First-principles data

* AsVTe<sub>4</sub> (No. 65), under an applied pressure of 0.5 GPa: GGA-PBE cell volume per atom 29.6 Å³ per atom
* AlYSc<sub>2</sub>O<sub>6</sub> (No. 123): GGA-PBEsol cell volume per atom 12.6 Å³ per atom
* AlIn<sub>3</sub>NSb<sub>3</sub> (No. 160): GGA-PBEsol cell volume per atom 27.0 Å³ per atom
* Na<sub>4</sub>CuPdF<sub>8</sub> (No. 2): GGA-PBEsol cell volume per atom 12.8 Å³ per atom
* ZrTiN<sub>2</sub> (No. 164): GGA-PBE cell volume per atom 11.3 Å³ per atom
* CuAlCr4S8 (F-43m), +2% biaxial strain in the (111) plane: PET-OMat-S (machine-learned potential) cell volume per atom 18.1 Å³ per atom
* V<sub>2</sub>O<sub>5</sub> (No. 139): CHGNet 0.3.0 (machine-learned potential) cell volume per atom 15.9 Å³ per atom [measured: V2O5 (Pmmn): volume = 12.80 Å³/atom (292 K, diffraction)]
* Sn<sub>4</sub>C<sub>3</sub>Ge (No. 156), under an applied pressure of 2 GPa: rev-vdW-DF2 cell volume per atom 18.6 Å³ per atom
* TlGaSeTe (No. 69): GGA-PBEsol cell volume per atom 27.5 Å³ per atom
* ScTi<sub>2</sub>V (No. 25): PET-OMat-S (machine-learned potential) cell volume per atom 17.8 Å³ per atom
* Ga7AlN8 (P3m1): GGA-PBEsol cell volume per atom 11.2 Å³ per atom
* Sc<sub>3</sub>InAl<sub>2</sub>N<sub>6</sub> (No. 5): r²SCAN cell volume per atom 10.6 Å³ per atom